When Sc<sub>2</sub>PBi (P6<sub>3</sub>/mmc) is calculated with DFT-r2SCAN, the volume is 23 Å^3/atom. We ran DFT-PBEsol on GaAsO<sub>4</sub> (P2<sub>1</sub>/c) and found that its calculated band gap is 1.0 eV. When InN (F-43m) is calculated with rSCAN, the volume is 16 Å^3/atom. In experiments on InN (P63mc), the volume is 15.39 Å³/atom (diffraction). We ran DFT (LDA) on sudovikovite (PtSe<sub>2</sub>) (+2.25% (0001) biaxial strain) (remark: without LO-TO splitting) and found that its highest Γ-point phonon frequency is 214 cm⁻¹. We ran DFT-HSE06 on In<sub>2</sub>SnSe (Pmn2<sub>1</sub>) (remark: doubtful: it includes the strain energy of another functional's geometry) and found that its ΔH<sub>f</sub> is -0.2 eV/atom. We ran DFT-PBEsol on Na<sub>2</sub>LiSbSe<sub>4</sub> (I-4) (in the unit cell of Na<sub>2</sub>LiPSe<sub>4</sub>) and found that its hole effective mass (harmonic mean over directions) is 0.782 m_0 and its median photon energy of the optical transitions is 4.361 eV. We ran rVV10 on PdSe2 (P21/c) (-1% biaxial strain in the (010) plane) and found that its volume is 22 Å^3/atom. Measurements on unstrained PdSe2 (Pbca) find a volume of 21.20 Å³/atom (diffraction). We ran DFT-r2SCAN on Ni2Rh2Al5Si3 (Fmm2) and found that its volume is 15 Å^3/atom. When Ba2BiTaO6 (R-3) (+1.2% shear strain between [1-100] and [0001]) is calculated with DFT (LDA) (remark: doubtful), the hole effective mass (harmonic mean over directions) is 0.413 m_0. We ran DFT-r2SCAN on Hf3Ta2AlC2 (P3m1) and found that its theoretical density is 12.23 g/cm^3, its avg. NN distance r<sub>NN</sub> is 2.414 Å, its a-axis lattice constant is 3.168 Å, its cell parameter along the c axis is 14.82 Å and its avg. 1NN shell distance (Hf site) is 2.863 Å. When trigonal BaFeSeO6 (P312) is calculated with DFT-PBEsol, the B<sub>0</sub> is 110 GPa. When NdOI (P4/nmm) (on the lattice of NdOAt) is calculated with r2SCAN+D3(BJ) (remark: doubtful: the cell isn't fully relaxed), the density of states within about 0.2 eV of the Fermi energy is 1.224 states/eV per atom, the spin polarisation in the vicinity of the Fermi level is 100 % and the maximum local spin moment is 2.732 μB.